At the r²SCAN level, Ca3NTe (310) (Pm-3m, no. 221) shows a work function Φ of 2.7 eV.

At the r²SCAN level, ordered Ba0.5Ca0.5H2 (P4/nmm, no. 129) shows a high-frequency dielectric constant ε_∞ (r2SCAN) of 3.87.

According to HSE, Zr2O2SeS (P4/nmm, no. 129) has a computed band-gap energy of 1.7 eV.

According to r²SCAN+rVV10, NaGeSi2As3 (Pnma, no. 62) has a formation energy from the elements of -0.2 eV atom⁻¹.

At the r²SCAN level, Hf2Ta4Rh7GeSb5Te (010) (P1, no. 1) (remark: may be polar) shows a surface energy γ of 1.7 J/m^2.

At the r²SCAN level, SrRhGaGe (Pnma) (no spin) shows a formation energy from the elements of -0.7 eV atom⁻¹.

According to r²SCAN, MnOs2 (Cmcm) has a crystal density of 17.84 g/cm³, a decomposition energy ΔE_d (compound minus competing phases) of 64 meV per atom, an E_coh of 6.50 eV atom⁻¹ and a total DOS at the Fermi energy of 0.70 per eV per atom.

At the r²SCAN level, MgNi26Pd2In8Ga3N8 (001) (Pm, no. 6) (remark: on the MgNi2In3 side of (001), C next to Ni, O to Mg and Ni) shows an energy barrier for dissociating gaseous CO2 on the surface (r²SCAN) of 0.14 eV, an activation barrier E_a for CO2(ads) dissociation calculated with the r2SCAN functional of 0.75 eV and a CO2 dissociation TS energy (r2SCAN) of 0.14 eV.

According to r²SCAN, Bi2MgTiO6 (R3) has a bulk modulus B of 99 GPa.

At the r²SCAN level, LiBC (P63/mmc) shows a formation energy from the elements of -0.4 eV atom⁻¹.

At the r²SCAN level, Sc3Ta2Pb2B8 (Immm, no. 71) shows a formation energy from the elements of -0.7 eV atom⁻¹.

According to r²SCAN, BeMoN2 (10-10) (P63mc, no. 186) has a VBM depth below vacuum of 3.9 eV.

According to r²SCAN+rVV10, Ta2WAu2 (112) (I4/mmm, no. 139) has a surface energy γ of 2.5 J/m^2.

Experimentally, GaTaO4 (P2/c) has a band gap of 4.61 eV (powder, diffuse reflectance). According to GW (G0W0 from r²SCAN), GaTaO4 (I41md) (start: r²SCAN) has a computed band-gap energy of 4.5 eV.

At the r²SCAN level, CuAu-ordered Ga0.5Al0.5As (P-4m2, no. 115) shows a high-frequency dielectric constant ε_∞ (r2SCAN) of 9.74.

According to r²SCAN+rVV10, Zr2Be17 (10-10) (R-3m, no. 166) has a surface energy γ of 3.0 J/m^2.